Computed values

formula  space group  case  lab value  method  result
TiW₅  #65  -  -  SevenNet-l3i5 (machine-learned potential)  average volume per atom 16 A^3/atom
GeSi₅N₈  #6  -0.8% equibiaxial strain in (001)  -  PBEsol  average volume per atom 11 A^3/atom
Pb2SrTi3O9  Amm2  on the lattice of Ba2SrTi3O9  -  r²SCAN  direction-averaged hole mass mh (harmonic mean) 0.766 m₀
Cd3Se3O10  P21  -4.5% biaxial strain in the (010) plane, other dimensions held  unstrained Cd3Se3O10 (P21): band gap 4.39 eV (298 K, UV-vis diffuse reflectance)  PBE0@PBE  calculated minimum direct band gap 5.855 eV
cubic BaTiO₃  #221  +1% strain applied along the [110] axis  unstrained BaTiO3 (P4mm): electron mass 6.5 m_e  PBEsol  me* 0.58 m₀
ZnS  P63mc  -0.8% biaxial strain in the (0001) plane  unstrained ZnS (16-layer polytype, P63mc): volume 19.78 Å³/atom (diffraction)  PET-MAD-S 1.6+D3(BJ) (machine-learned potential)  average volume per atom 19 A^3/atom
CaTi4P6O24  R-3  +0.75% uniaxial strain along [0001]  -  PBEsol  calculated VBM–CBM gap 2.9 eV
HgZnS₂  #8  +3% [010] uniaxial strain, lateral dimensions fixed  -  r²SCAN  calculated minimum direct band gap 0.880 eV
Al₃Ta₃N₈  #166  -  -  optB88-vdW  me* 0.40 m₀
In₆TeSe₂S₃  #8  -1.2% strain applied along the [100] axis  -  PBE+D3(BJ)  average volume per atom 29 A^3/atom
Ni₆MnSe₈  #225  -  -  LDA  electronic DOS in a window of about ±0.4 eV centered on the Fermi energy 0.733 states/eV per atom; spin polarisation near the Fermi level -7.08 %; max. atomic spin moment ms 2.375 Bohr magnetons
In2Ga3BSb6  Pmm2  -  -  PBE  average volume per atom 30 A^3/atom